First-principles data

Crystal & Space group & Case & Functional & Remark & Result & measured \\
\hline
zinc-blende ZnTe & - & biaxial ε$_{∥}$ = -1%, (001) plane & DFT-PBE & - & density 5.490 g/cm³; mean distance to the nearest neighbour 2.667 Å; shortest distance from Zn to its first shell of neighbours 2.667 Å; longest distance from Zn to its first shell of neighbours 2.667 Å; strain normal to the (001) plane 1.080 % & unstrained ZnTe (zincblende, F-43m): density 5.636 g/cm³ \\
LaGa$_{2}$ & No. 191 & cell parameters taken from LaCu$_{2}$ & MS2 & - & density of states within about 0.2 eV of the Fermi level 0.580 states/eV per atom; mean Fermi velocity 4.496 10⁵ m/s & - \\
Ca$_{4}$As$_{2}$Se & No. 187 & - & MACE-MPA-0 (machine-learned potential) & - & shear modulus (Hill average) 12.40 GPa; Young's modulus (Hill average) 33.38 GPa; elastic constant C11 51.89 GPa; elastic constant C12 35.17 GPa; elastic constant C13 17.99 GPa; elastic constant C33 79.36 GPa & - \\
ZrSiC2 & P3m1 & - & DFT-PBEsol & - & calculated smallest direct gap 0.713 eV & - \\
GaSe & - & atomically thin sheet, isotropic in-plane strain of +2.4% & AM05 & - & ionization potential 5.67 eV & - \\
Ti$_{5}$C$_{2}$N$_{3}$ & No. 166 & - & MACE-MPA-0 (machine-learned potential) & - & volume 9.8 Å³ per atom & - \\
PbAl$_{2}$HfO$_{6}$ & No. 123 & cell parameters taken from BaAl$_{2}$HfO$_{6}$ & HSE06@PBE & - & calculated band gap 3.54 eV & - \\
t-Se & - & [1-100]–[0001] shear strain: +6.75% & PBE+D3(BJ) & - & mean distance to the nearest neighbour 2.439 Å; shortest distance from Se to its first shell of neighbours 2.435 Å; longest distance from Se to its first shell of neighbours 2.448 Å & - \\
PtSn & No. 194 & cell parameters taken from AuSn & DFT-PBEsol & - & mean distance to the nearest neighbour 2.815 Å; mean distance from the Pt site to its 8 nearest neighbours 2.838 Å & - \\
CsBrF$_{6}$ & No. 148 & uniaxial [0001] strain of -1.5% & DFT-PBEsol & - & lattice constant a 7.993 Å; lattice constant c 7.872 Å; density 3.738 g/cm³; mean distance to the nearest neighbour 2.039 Å; shortest distance from Cs to its first shell of neighbours 3.146 Å; longest distance from Cs to its first shell of neighbours 3.216 Å & unstrained CsBrF6 (R-3): a = 7.799, c = 7.963 Å (diffraction) \\
orthorhombic SiS$_{2}$ & - & biaxial ε$_{∥}$ = +1.6%, (001) plane & PBE+D3(BJ) & - & lowest optical phonon at the zone centre (negative if imaginary) 74.71 cm⁻¹; mean electronic relative permittivity 4.111; long-wavelength refractive index (mean over directions) 2.027 & - \\
ScAlO$_{3}$ & No. 140 & cell parameters taken from YAlO$_{3}$ & DFT-PBE & - & calculated band gap 2.46 eV & - \\
NaLiTaNbO$_{6}$ & No. 146 & biaxial ε$_{∥}$ = +0.75%, (0001) plane & DFT-PBE & - & volume 11.9 Å³ per atom & - \\
Sn2SSe3 & P-3m1 & P-3m1 order with 25% unlike pairs & DFT (LDA) & doubtful: it includes the strain energy of another functional's geometry & energy relative to the P3m1 order 0.134 meV/atom & - \\
CdHgSTe & No. 160 & - & DFT (r2SCAN) & - & lowest optical phonon at the zone centre (negative if imaginary) 20.83 cm⁻¹ & - \\
MgZnSn$_{2}$O$_{6}$ & No. 146 & biaxial ε$_{∥}$ = +1.5%, (0001) plane & DFT-PBEsol & doubtful & hole mass (harmonic mean over directions) 1.913 m_e & - \\
HfZrTiN$_{3}$ & No. 156 & - & PBE+D3(BJ) & - & density of states within about 0.2 eV of the Fermi level 0.342 states/eV per atom & - \\
ordered Nb$_{0.75}$Ta$_{0.25}$O$_{2}$ & No. 65 & - & DFT (r2SCAN) & - & volume 11.8 Å³ per atom & - \\
Sn$_{3}$ZnO$_{4}$ & - & atomically thin sheet & r2SCAN+rVV10 & doubtful & ionization potential 5.65 eV & - \\
tetragonal La$_{4}$Co$_{3}$O$_{10}$ & - & - & SevenNet-l3i5 (machine-learned potential) & - & volume 12.4 Å³ per atom & - \\
CsCl-type RuSi & - & at a pressure of 6 GPa & DFT-PBE & - & lattice constant a 2.918 Å; density 8.636 g/cm³; mean distance to the nearest neighbour 2.527 Å; shortest distance from Si to its first shell of neighbours 2.527 Å; longest distance from Si to its first shell of neighbours 2.527 Å; change in volume -2.228 % & RuSi (α, CsCl type, Pm-3m) at ambient pressure: a = 2.9 Å; RuSi (β, B2, Pm-3m) at ambient pressure: density 8.5 g/cm³ \\
YAl2InN4 & P2/m & on the lattice of YSc2InN4 & DFT-PBE & - & calculated band gap 0.59 eV & - \\
ordered VS$_{0.5}$Se$_{1.5}$ & No. 156 & - & DFT-PBE & - & net magnetic moment 0.28 μB per atom & - \\
Zr2SiN4 & R3m & - & SevenNet-0 (machine-learned potential) & - & formation energy -1.18 eV per atom & - \\
ordered Ge$_{1.5}$Si$_{1.5}$N$_{4}$ & No. 5 & uniaxial [001] strain of +1.2% & HSE06@PBE & - & calculated band gap 4.69 eV & - \\
Ga$_{8}$Te$_{2}$Se$_{3}$S$_{3}$ & No. 156 & - & PET-OMat-S+D3(BJ) (machine-learned potential) & - & bulk modulus 31 GPa & - \\
Mg2SnSe2Te & P3m1 & at 1.5 GPa & DFT-PBE & doubtful: the gap is so narrow that the bands may be inverted & hole mass (harmonic mean over directions) 0.341 m_e & - \\
Zr$_{2}$Co$_{2}$BiSb & No. 160 & - & DFT-PBE & - & calculated band gap 0.97 eV & - \\
Fe$_{2}$CoPd & No. 123 & +1.6% [100] uniaxial strain, lateral dimensions fixed & EAM (force field) & - & energy relative to the unstrained cell 2.131 meV/atom; uniaxial stress, positive in tension 3.386 GPa & - \\
K$_{2}$TeBrF$_{6}$ & No. 225 & - & DFT-PBEsol & - & formation energy -1.95 eV per atom & - \\
VSSe & No. 156 & - & DFT (LDA) & doubtful: it includes the strain energy of another functional's geometry & formation energy -0.95 eV per atom & - \\
K$_{2}$NaCl$_{3}$ & No. 139 & biaxial ε$_{∥}$ = -3%, (001) plane & HSE06@PBE & - & calculated smallest direct gap 6.300 eV & - \\